Calculated properties

F6 Pb2 Sr1 (P-3m1) by DFT-PBEsol => static k value 19.7
Ca1 F6 Sr2 (P-3m1) by DFT (LDA) => static k value 6.9
Al1 Ga1 O3 (R3c) by DFT-PBE => static k value 13.4
Bi3 K1 S6 Tl2 (C2/m) by DFT-PBEsol (remark: doubtful: it relaxed to a cell whose proportions differ from the given one's by over 8%) => static k value 61.3
Ge1 Hf2 O6 Zn1 (R3) by DFT-PBEsol => static k value 126.1
ordered SrTe0.5S0.5 (P4/mmm) by DFT-r2SCAN => static k value 17.3
Mg1 Na1 Sb1 (Cmc2_1) by DFT-PBEsol (remark: doubtful) => static k value 12.8
Ge2 S3 Se3 Sn1 (P31m) by PBE+D3(BJ) (remark: doubtful) => static k value 21.8
Al1 Ga1 In2 O6 (R3) by DFT-PBEsol => static k value 13.8
geikielite (magnesium metatitanate) by DFT-PBEsol => static k value 18.7 [lab value: static permittivity 16.5 (ceramic, at microwave frequency, slow cooled)]
MgZn3Se4 (P-43m) by DFT-PBEsol => static k value 9.5
Ge2 N4 Sn1 (R3m) by DFT-PBEsol (remark: doubtful) => static k value 17.7
Ca1 Mg3 Se4 (Pm-3m) by DFT-PBEsol => static k value 20.2
Sc3In2N5 (Immm) by DFT-PBEsol (remark: doubtful) => static k value 45.3
Mg2CdZnO4 (Amm2) by DFT-PBE => static k value 7.6
germanium(IV) nitride (I-43d) by DFT-PBE => static k value 12.2 [lab value: Ge3N4 (amorphous): static permittivity 8 (CVD film)]
Ca2 O8 Se1 W1 (I-4) by DFT-PBE => static k value 11.3
As2PN5 (Cm) by DFT-PBEsol => static k value 13.1
zinc-blende ZnS (F-43m) by DFT-PBEsol => static k value 9.0 [lab value: static permittivity 8.9 (300 K, oscillator fit to infrared reflectivity)]
ordered K0.75Rb0.25H (Pm-3m) by DFT-PBEsol => static k value 8.5
ordered Ga0.5Al0.5P (Pmn2_1) by DFT-PBEsol => static k value 11.6
anatase titania (I4_1/amd) by DFT-PBEsol => static k value 48.4 [lab value: static permittivity 30 (anatase)]
strontiofluorite (strontium fluoride) by DFT-PBEsol => static k value 7.1 [lab value: static permittivity 6.2]
LiNbO3-type ZnGeO3 (R3c) by DFT-PBEsol => static k value 18.5